Computed values

According to r²SCAN, SbGa$_3$N$_3$As (Cm, #8) has an atomic volume of 15.1 Å^3/atom.
According to r²SCAN, ZnAg$_2$SiTe$_4$ (I-4, #82) has an atomic volume of 29.9 Å^3/atom.
At the WC level, ordered Mg$_{0.2}$Hg$_{0.8}$Se$_{0.8}$Te$_{0.2}$ (I-4m2, #119) ((001) biaxial strain, ε = +3.6%) shows an atomic volume of 30.5 Å^3/atom.
According to r2SCAN50+SOC, ordered Cd$_{0.25}$Zn$_{0.75}$S$_{0.25}$Se$_{0.75}$ (Cm, #8) has an atomic volume of 23.1 Å^3/atom.
At the GGA-PBEsol level, Al$_2$NiPt (P4/mmm, #123) shows an atomic volume of 13.0 Å^3/atom.
According to r²SCAN, Al$_3$PAsSb (C222, #21) has an atomic volume of 24.1 Å^3/atom.
At the GGA-PBEsol level, In3Al2SbAs4 (R3m) shows an atomic volume of 27.2 Å^3/atom.
According to PET-OMat-S (machine-learned potential), Al$_4$NiCuRh$_6$ (I4/mmm, #139) ((100) biaxial strain, ε = -2.25%) has an atomic volume of 12.9 Å^3/atom.
At the r2SCAN+SOC level, ordered In$_{0.2}$Al$_{0.8}$P (Cm, #8) shows an atomic volume of 21.5 Å^3/atom.
At the HSE level, WNbC2 (Pmm2) shows an atomic volume of 10.8 Å^3/atom.
According to HSE, Ga$_5$In$_2$As$_7$ (R3m, #160) has an atomic volume of 24.5 Å^3/atom.
According to GGA-PBEsol, SrCuFeB2 (I-4m2) has an atomic volume of 13.7 Å^3/atom.
At the r2SCAN+SOC level, bcc tungsten shows an atomic volume of 15.9 Å^3/atom. Experiment gives it a volume of 15.85 Å³/atom (diffraction).
At the PBEsol+D3 level, AuAlS2 (C2/c) (+1.5% biaxial strain in the (001) plane) shows an atomic volume of 18.5 Å^3/atom.
According to PET-MAD-S 1.6 (machine-learned potential), SrMgSe2 (R3m) has an atomic volume of 25.4 Å^3/atom.
At the r²SCAN level, W$_2$TaN$_3$ (P4/mmm, #123) shows an atomic volume of 11.8 Å^3/atom.